crystal  space group  system  method  mean atomic volume [Å³/atom]  expt.
BN  F-43m  +2% biaxial strain in the (001) plane  DFT-PBE  6.1  unstrained BN (F-43m): volume = 5.91 Å³/atom (diffraction)